As2Se3 (Pnma); TASK; theoretical offset of the lowest direct gap above the band gap from the TASK meta-GGA 0.04 eV
cubic LiCo<sub>4</sub>AlO<sub>8</sub> (F-43m, No. 216), temperature: 300, grain: 20, mass of: Li, mass: 28.0; Boltzmann equation in r2SCAN+U, with Li's mass set to 28; r2SCAN+U Boltzmann-transport lattice thermal conductivity κ<sub>lat</sub> at 300 K, averaged over x, y and z, with the mass of one element artificially changed 66.34 W/m·K; phonon thermal conductivity κ<sub>ph</sub> in the best heat-conducting direction at 300 K with the mass of one atomic species altered (Boltzmann transport, r2SCAN with a Hubbard U correction) 66.34 W/m·K; lowest directional κ<sub>L</sub> at 300 K (r2SCAN+U, phonon BTE, one element's mass altered) 66.34 W/m·K; lattice thermal conductivity anisotropy ratio κ<sub>max</sub>/κ<sub>min</sub> at 300 K (BTE, r2SCAN+U, one element's mass changed) 1.00; r2SCAN+U BTE mean phonon thermal conductivity κ<sub>ph</sub> at 300 K with no isotope disorder and the mass of one element substituted 67.78 W/m·K; mean fractional linewidth ⟨Γ/ω⟩ at T = 300 K from the phonon BTE (r2SCAN+U, one element assigned a different mass) 0.30 %
triclinic Rb<sub>6</sub>MnInO<sub>6</sub> (P-1, No. 2); r2SCAN+U; ΔH<sub>f</sub> -1.61 eV atom⁻¹
K5MnZrNbO5F6 (P-421m); r2SCAN+U+rVV10; bulk modulus 84 GPa
Sc3Nb4C3N4 (R-3m), spin-orbit: if heavy; DFT (r2SCAN); logarithmic average phonon frequency ω<sub>log</sub> in r2SCAN, including any spin-orbit correction 23.1 meV; defect-free London length λ<sub>L</sub> calculated with r2SCAN, including the spin-orbit correction if any 63 nm; r2SCAN superconducting coherence length in the clean limit, including any spin-orbit correction 30 nm; r2SCAN pairing gap variation over the Fermi surface, with spin-orbit correction if any 80 %; λ<sub>ep</sub>⟨(ħω)²⟩ in r²SCAN, including any correction for spin–orbit coupling 1203 meV²
Pb8Cu2O9 (P1); r2SCAN+U; shear modulus 10 GPa; E-modulus 25 GPa
tetragonal CdGa<sub>2</sub>SnSb<sub>4</sub> (I-4, No. 82); r2SCAN+rVV10, with independent particles; film k at 365 nm 2.69; thin-film refractive index (n) at λ = 365 nm 3.71
trigonal SbSe<sub>2</sub> (P-3m1, No. 164); r2SCAN+rVV10; ΔH<sub>f</sub> -0.18 eV atom⁻¹
tetragonal Be<sub>2</sub>SiC<sub>2</sub> (P4<sub>2</sub>/nmc, No. 137); DFT (r2SCAN); net magnetic moment μ 0.00 μ_B/atom
SrCaIn4As4 (P-3m1); r2SCAN with the gap of HSE06, with independent particles; film k at 365 nm 2.35; thin-film refractive index (n) at λ = 365 nm 4.19
monoclinic Co<sub>3</sub>Mn<sub>5</sub>O<sub>9</sub> (P2<sub>1</sub>, No. 4); r2SCAN+U; volumetric mass density 4.90 g/cm3; energy relative to the most stable decomposition products 117 meV/atom
cubic KGa<sub>2</sub>F<sub>6</sub> (F-43m, No. 216); G0W0 from r2SCAN; G0W0 band narrowing at the Fermi level (r2SCAN starting point) -4 %; occupied bandwidth from G₀W₀ on top of r²SCAN 2.37 eV; G0W0 quasiparticle weight at the Fermi level (r2SCAN starting point) 0.53
rhombohedral HgCd<sub>4</sub>Te<sub>5</sub> (R3m, No. 160); r2SCAN+rVV10; volume per atom 34.6 Å³/atom
MoAlSi (P3212); r2SCAN, with independent particles; film k at 365 nm 2.10; thin-film refractive index (n) at λ = 365 nm 4.04
SnGeTe2 (R-3m); hybrid DFT (HSE06); theoretical band gap E<sub>g</sub> 0.00 eV
orthorhombic Cu<sub>6</sub>AlSi (Pmm2, No. 25); DFT (r2SCAN); bulk modulus 158 GPa
tetragonal TiNb<sub>2</sub>C<sub>3</sub> (I4<sub>1</sub>/amd, No. 141); linear response in r2SCAN; dimensionless e-ph coupling constant 0.64
monoclinic ZnZr<sub>4</sub>N<sub>6</sub> (C2/m, No. 12); DFT (PBEsol); net magnetic moment μ 0.00 μ_B/atom
trigonal Bi<sub>2</sub>MgSnSeS<sub>4</sub> (P3m1, No. 156); DFT (r2SCAN); volumetric mass density 5.63 g/cm3; energy relative to the most stable decomposition products 66 meV/atom; E<sub>coh</sub> 3.31 eV atom⁻¹
KTl2Pt2Ir3Te10 (C2/m); DFT (r2SCAN); bulk modulus 34 GPa
monoclinic Bi<sub>2</sub>Ge<sub>3</sub>Te<sub>6</sub> (Cm, No. 8); r2SCAN+rVV10; volumetric mass density 6.93 g/cm3; E<sub>coh</sub> 3.07 eV atom⁻¹ [lab value: Bi2Ge3Te6 (trigonal, R-3m): density = 7.111 g/cm³ (X-ray density)]
hexagonal titanium(II) bromide (P6<sub>3</sub>/mmc, No. 194); HSE06+D3; net magnetic moment μ 0.00 μ_B/atom
tetragonal LiCuO (I4/mmm, No. 139); r2SCAN+U; bulk modulus 80 GPa
rhombohedral silver antimony disulfide (R-3, No. 148); r2SCAN+rVV10; volume per atom 22.7 Å³/atom [lab value: AgSbS2 (C2/c): volume = 23.17 Å³/atom (diffraction)]